First-principles data

- ordered Sn$_{0.5}$Si$_{0.5}$O$_{2}$ in I4$_{1}$/amd: MACE-MPA-0 (machine-learned potential) volume 11.0 Å³/atom
- lanthanum copper silicide (LaCu$_{2}$Si$_{2}$) in I4/mmm: DFT-PBEsol volume 16.6 Å³/atom
- Sn$_{2}$GeSeTe$_{2}$ in P3m1: PET-OMAD-S (machine-learned potential) volume 27.8 Å³/atom
- sodium carbide (NaC) in I4$_{1}$/acd: PET-OMat-S (machine-learned potential) volume 18.2 Å³/atom [observed: volume = 17.13 Å³/atom (diffraction)]
- NiAl intermetallic in R$\bar{3}$m: DFT (LDA) volume 11.7 Å³/atom [observed: NiAl (Pm-3m): volume = 11.96 Å³/atom (diffraction)]
- tantalum zirconium niobium nitride (Ta$_{3}$Zr$_{2}$NbN$_{3}$) in Cm: DFT-PBEsol volume 13.8 Å³/atom
- strontium calcium magnesium fluoride (Sr$_{2}$CaMgF$_{8}$) in I4/mmm: DFT-PBE volume 14.4 Å³/atom
- lanthanum scandium cobalt telluride (LaSc$_{3}$Co$_{4}$Te$_{4}$) in P$\bar{4}$3m: DFT-PBE volume 19.9 Å³/atom
- NaLi3H4 in Pm-3m: DFT-PBEsol volume 9.6 Å³/atom
- calcium niobium titanium oxide (Ca$_{2}$NbTiO$_{6}$) in P4/mmm: SevenNet-l3i5 (machine-learned potential) volume 12.6 Å³/atom
- AgAl intermetallic in R$\bar{3}$m: PW91 volume 17.1 Å³/atom [observed: volume = 17.18 Å³/atom (diffraction)]
- AgBiCr2O8 in I-4: DFT-PBE volume 13.0 Å³/atom [observed: volume = 12.94 Å³/atom (diffraction)]
- ordered Cd$_{0.25}$Hg$_{0.75}$Te in P$\bar{4}$3m: SevenNet-l3i5+D3(BJ) (machine-learned potential) volume 35.1 Å³/atom
- ordered ZnS$_{0.4}$Se$_{0.4}$Te$_{0.2}$ in R3m: MACE-MPA-0 (machine-learned potential) volume 23.4 Å³/atom
- tin silicide (SnSi$_{2}$) in C2/m: DFT-r2SCAN volume 24.5 Å³/atom
- Bi2S3 in C2/m: PBE+D3(BJ) volume 25.5 Å³/atom [observed: Bi2S3 (Pnma): volume = 24.91 Å³/atom (diffraction)]
- Al$_{5}$BN$_{6}$ in P$\bar{6}$2m: rVV10 volume 12.6 Å³/atom
- SnSi$_{2}$CGe$_{2}$ in Imm2: DFT-PBEsol volume 19.1 Å³/atom
- Bi$_{4}$PO$_{4}$Cl in C2/m: DFT-PBEsol volume 18.2 Å³/atom
- In in I4/mmm: DFT-PBEsol volume 25.5 Å³/atom [observed: volume = 26.02 Å³/atom (diffraction)]
- wurtzite AlP in P6$_{3}$mc: PET-OMat-S (machine-learned potential) volume 20.9 Å³/atom
- tantalum arsenide (TaAs) in I4$_{1}$md: PET-OMAD-S (machine-learned potential) volume 17.1 Å³/atom
- orthorhombic NiGe in Pnma: DFT-PBEsol volume 13.1 Å³/atom [observed: volume = 13.40 Å³/atom (diffraction)]
- quartz-type GeO$_{2}$: MACE-MPA-0 (machine-learned potential) volume 14.4 Å³/atom [observed: volume = 13.53 Å³/atom (diffraction)]
- ScSbSeTe$_{2}$ in R3m: PBE+D3(BJ) volume 27.7 Å³/atom
- Sc$_{2}$NiAl$_{3}$ intermetallic in P$\bar{3}$m1: PET-OMat-S (machine-learned potential) volume 16.8 Å³/atom
- LaSbTe in P4/nmm: PET-OMat-S (machine-learned potential) volume 31.4 Å³/atom
- Ca2SnO4 in Pbam: MACE-MPA-0 (machine-learned potential) volume 13.5 Å³/atom [observed: volume = 13.02 Å³/atom (diffraction)]
- ordered NaTa$_{0.5}$Nb$_{0.5}$O$_{3}$ in C2: DFT-PBE volume 14.0 Å³/atom
- ordered Hf$_{0.5}$Ti$_{0.5}$Si$_{2}$ in Amm2: DFT-PBE volume 15.5 Å³/atom
- NiPt in R-3m: DFT-PBE volume 13.6 Å³/atom
- orthorhombic InS: rSCAN (remark: doubtful: it relaxed to a cell whose proportions differ from the given one's by over 8%) volume 24.8 Å³/atom [observed: volume = 23.29 Å³/atom (diffraction)]